compound	symmetry	case	measured	functional	remark	highest Γ-point phonon frequency [cm-1]
InGaN2 (indium gallium nitride)	R-3m	-	-	PBE	without LO-TO splitting	539
rock-salt indium(III) nitride	Fm-3m	+1.6% [001] uniaxial strain	InN (F-43m): highest zone-centre phonon 457 cm⁻¹ (film, Raman scattering)	MACE-MPA-0 (machine-learned potential)	without LO-TO splitting	232
Ge1 Si1 Ta1 Ti1	Pmmm	-	-	PET-OMat-S (machine-learned potential)	without LO-TO splitting	354
moncheite (platinum ditelluride)	-	-	-	PBE+D3(BJ)	without LO-TO splitting	170
SiGe	Pmna	+1.5% shear strain between [100] and [010]	Si0.5Ge0.5 (diamond-type random alloy, Fd-3m): highest zone-centre phonon 490 cm⁻¹ (film, 300 K, Raman scattering)	Tersoff (force field)	without LO-TO splitting	518
Al1 As3 In3 P1	P3m1	-	-	GFN1-xTB (tight binding)	without LO-TO splitting	401
Y3Sc2InN6 (yttrium scandium indium nitride)	P2/m	-	-	PET-OMat-S+D3(BJ) (machine-learned potential)	without LO-TO splitting	624
HfSnSSe3	P3m1	-	-	PBE+D3(BJ)	without LO-TO splitting	320
rock-salt magnesia	-	-	highest zone-centre phonon 396 cm⁻¹ (rocksalt, single crystal, 300 K, infrared spectroscopic ellipsometry)	r2SCAN	without LO-TO splitting	399
MnNiAs2 (manganese nickel arsenide)	P-3m1	-	-	MACE-MPA-0 (machine-learned potential)	not the ground state; doubtful: it relaxed to a cell whose proportions differ from the given one's by over 8%; without LO-TO splitting	224
MgZnO2	Pmc21	+1% uniaxial strain along [100]	-	PBEsol	without LO-TO splitting	544
CoAg2Cu5	P3m1	-	-	PET-OMat-S (machine-learned potential)	without LO-TO splitting	245
CdZn2Te3	I-4m2	-	-	PBEsol	without LO-TO splitting	184
6H-zinc(II) sulfide	P6_3mc	-	ZnS (F-43m): highest zone-centre phonon 277.5 cm⁻¹ (16 K, Raman scattering)	r2SCAN+D3(BJ)	without LO-TO splitting	347
Ba2BiTaO6 (barium bismuth tantalum oxide)	I4/m	-	-	r2SCAN	without LO-TO splitting	777
Ge	I4/mmm	-	Ge (Fd-3m): highest zone-centre phonon 300 cm⁻¹ (at room temperature, by Raman spectroscopy, on intrinsic Ge)	PBE	without LO-TO splitting	279